CTi₂ (Cmcm, orthorhombic)
functional: DFT-r2SCAN
mean atomic volume: 13 Å3/atom

SSe₂Zn₃ (P3m1, trigonal)
functional: WC
mean atomic volume: 21 Å3/atom

Au₂InZn₃ (P4̄m2, tetragonal)
functional: MACE-MPA-0 (machine-learned potential)
mean atomic volume: 20 Å3/atom

cotunnite-type O₂Zr
functional: DFT-PBEsol
mean atomic volume: 10 Å3/atom
experiment: O2Zr (P21/c): volume 11.70 Å³/atom (diffraction)

Hg₂PbSeTe₂ (P3m1, trigonal)
functional: r2SCAN+rVV10
mean atomic volume: 28 Å3/atom

BrHfN (P4/nmm, tetragonal)
functional: DFT-PBEsol
mean atomic volume: 19 Å3/atom
experiment: BrHfN (Pmmn): volume 21.12 Å³/atom (diffraction)

C15b Laves phase Cu₄MgSn, +1% biaxial strain in the (001) plane
functional: r2SCAN+rVV10
mean atomic volume: 14 Å3/atom

ordered Rb₂S₀.₅Se₀.₅ (P4/mmm, tetragonal), +1% biaxial strain in the (001) plane
functional: DFT-HSE06
mean atomic volume: 42 Å3/atom

MoP₄TaW₂ (Amm2, orthorhombic)
functional: DFT-PBEsol
mean atomic volume: 15 Å3/atom

LaBi2O4I (P4/mmm)
functional: SevenNet-0 (machine-learned potential)
mean atomic volume: 20 Å3/atom
experiment: volume 19.32 Å³/atom (diffraction)

Al₄Ga₂P₃Sb₃ (P3m1, trigonal)
functional: DFT-PBEsol
mean atomic volume: 24 Å3/atom

SrSi2-type BaSi₂, +1% biaxial strain in the (111) plane
functional: DFT-PBEsol
mean atomic volume: 25 Å3/atom
experiment: unstrained BaSi2 (P-3m1): volume 25.20 Å³/atom (diffraction)

Cu₇Ni (Fm3̄m, cubic)
functional: DFT-PBEsol
mean atomic volume: 11 Å3/atom

GeZn₂ (Fm3̄m, cubic)
functional: DFT (LDA)
mean atomic volume: 17 Å3/atom

Sr2CaPd3Si6 (C2/m)
functional: SevenNet-0 (machine-learned potential)
mean atomic volume: 20 Å3/atom

In2SiO (I-42d)
functional: DFT-r2SCAN
mean atomic volume: 21 Å3/atom